Computed values

DFT (r2SCAN) gives niobium pentoxide (Nb2O5) in #59 (+0.75% biaxial strain in the (010) plane) a maximum distance from O to its first-shell neighbors of 2.192 Å and an ε⊥ (normal to the (010) plane) of -0.606 %.

In the lab, unstrained GaAs (zincblende, F-43m) shows a band gap of 1.43 eV. GW (G0W0@PBE) gives wurtzite gallium arsenide in #186 (+1.5% biaxial strain in the (0001) plane, other dimensions held) a calculated band gap of 0.98 eV.

Measurements on In (I4/mmm) find a volume of 25.49 Å³/atom (diffraction). AM05 predicts that bcc indium has an average volume per atom of 26.3 Å^3/atom.

DFT (LDA) gives Cu2SbBr in #156 an average volume per atom of 22.5 Å^3/atom.